compound & space group & case & theory & remark & work function [eV] & experimental value \\
\hline
ordered FeS$_{0.5}$Se$_{0.5}$ & P4mm & ultrathin sheet, thickness of 2 layers & rev-vdW-DF2 & doubtful & 4.57 & - \\
Ru2Sb2TeS & P21 & (001) surface, 18.0 Å film & DFT (PBE) & - & 4.04 & - \\
Ta2N & P-3m1 & (10-10) surface, 10.8 Å film & DFT-LDA & - & 4.22 & - \\
(110) Ni$_{2}$Au$_{3}$Al$_{3}$ surface & P4mm & slab thickness = 6.9 Å & DFT (PBE) & - & 4.57 & - \\
HfSeTe & - & Nb atom occupying a Hf lattice site (Nb$_{Hf}$) in a sheet, with 25% niobium & SCAN & doubtful & 4.92 & - \\
Zr3HfSe8 & - & Cl substituting for Se (site 2 of 6) in a sheet, 1 in 24 & DFT-LDA & doubtful & 5.05 & - \\
(100) ordered RuGe$_{0.5}$Si$_{0.5}$ surface & P2$_{1}$ & slab thickness = 9.6 Å & DFT (PBE) & - & 4.58 & - \\
Fe3PtPd2 & P4/mmm & (110) surface, 5.8 Å film & DFT (PBEsol) & - & 4.59 & - \\
(001) rutile-type vanadium difluoride surface & - & slab thickness = 8.2 Å & DFT (PBE) & - & 2.56 & - \\
(001) ZrNi$_{4}$As$_{2}$ surface & P4$_{2}$/mnm & slab thickness = 5.6 Å & DFT (PBEsol) & - & 4.54 & - \\
(11$\bar{2}$0) NiZnInSb surface & P3m1 & slab thickness = 4.2 Å & DFT (PBE) & - & 4.31 & - \\
(11$\bar{2}$0) CaMn$_{2}$P$_{2}$ surface & P$\bar{3}$m1 & slab thickness = 5.6 Å & r2SCAN meta-GGA & doubtful & 3.40 & - \\
(10$\bar{1}$0) dhcp potassium metal surface & P6$_{3}$/mmc & slab thickness = 8.2 Å & DFT (PBE) & - & 2.41 & K (bcc, Im-3m): work function = 2.22 eV (photoelectric) \\
(001) CaBi$_{2}$ surface & Cmcm & slab thickness = 11.3 Å & AM05 & - & 3.48 & - \\
CuZnS2 & P3m1 & (11-20) surface, 5.6 Å film & DFT (PBE) & - & 5.78 & - \\
MnP & Pnma & (001) surface, 8.7 Å film & DFT (PBEsol) & - & 4.98 & - \\
iron thiophosphate (FePS$_{3}$) & C2/m & ultrathin sheet, 1-layer & rev-vdW-DF2 & - & 5.49 & FePS3 (monoclinic layered, C2/m): work function = 5.35 eV ((001) face, ARPES secondary electron cutoff) \\
Sb$_{4}$PTe$_{5}$ & - & ultrathin sheet, small pair separation & DFT (PBE) & doubtful & 5.11 & - \\
Pt$_{2}$Ni & - & thin film exposing the (0001) face, thickness ≈ 13 Å, indexed as {111} in the underlying cubic cell & DFT-LDA & - & 5.87 & - \\
(100) Ag$_{3}$Sn surface & Pmmn & slab thickness = 4.8 Å & PW91 & - & 4.27 & - \\
lanthanum hexaboride (LaB$_{6}$) & Pm$\bar{3}$m & (110) surface, slab thickness = 8.8 Å & AM05 & - & 4.83 & work function = 2.65 eV (single crystal, (110) face, 300 K, field-emission retarding potential) \\
tetragonal WSi2 & I4/mmm & (001) surface, 11.7 Å film & WC & - & 4.53 & WSi2 (I4/mmm): work function = 4.7 eV (300 K) \\
Ag & R-3m & (11-20) surface, 5.7 Å film & DFT (PBEsol) & - & 4.25 & Ag (phase not stated): work function = 4.3 eV (vacuum work function) \\
NbC & - & (001) film, about 11 Å thick, with Hf for the outermost Nb & DFT (PBEsol) & - & 3.39 & - \\